First-principles data

Calculations on the (0001) surface of β-Ge3N4 (space group P63/m) (4.7 Å film) with HSE06@PBE yield a calculated smallest direct gap of 1.365 eV.

Calculations on a MgSnCS(11-20) slab (space group No. 160) (5.7 Å thick film) with hybrid DFT (HSE06) yield a calculated smallest direct gap of 0.858 eV.

With PBE0, we obtain for a rhombohedral perovskite LaAlO3(11-20) slab (8.0 Å thick film) a calculated smallest direct gap of 6.118 eV. Measurements on bulk LaAlO3 (perovskite, R-3c) find a band gap of 5.6 eV.

With DFT (r2SCAN), we obtain for a CdZnSe2(11-20) slab (space group No. 160) (6.2 Å thick film) a calculated smallest direct gap of 2.084 eV. Measurements on bulk CdZnSe2 (alloy, F-43m) find a band gap of 2.1 eV (experimental value quoted from Adachi's 2009 compilation).

Calculations on Ge2N2O (space group No. 36) with DFT-PBEsol yield a calculated smallest direct gap of 2.849 eV.

With hybrid DFT (HSE06), we obtain for the (100) surface of YSc4N5 (space group C2/m) (9.4 Å film) a calculated smallest direct gap of 1.531 eV.

Calculations on HfTiO4 (space group No. 4) with PBE+U yield a calculated smallest direct gap of 2.819 eV.

With PBE+D3(BJ), we obtain for a GeSiO4(100) slab (space group No. 31) (6.9 Å thick film) a calculated smallest direct gap of 1.131 eV.

Calculations on the (100) surface of HfO2 (space group Pca21) (5.2 Å film) with DFT-PBE yield a calculated smallest direct gap of 4.057 eV. Measurements on bulk HfO2 (phase not stated) find a smallest direct gap of 5.9 eV.

With HSE06@PBE, we obtain for RbLuSe2 (space group No. 166) a calculated smallest direct gap of 3.423 eV.

Calculations on InGa2Se3 (space group No. 8) with rev-vdW-DF2 yield a calculated smallest direct gap of 0.354 eV.

With HSE06@PBE, we obtain for a sheet of Mo3SeS5 (space group No. 8) (1-layer-thick film) a calculated smallest direct gap of 2.272 eV.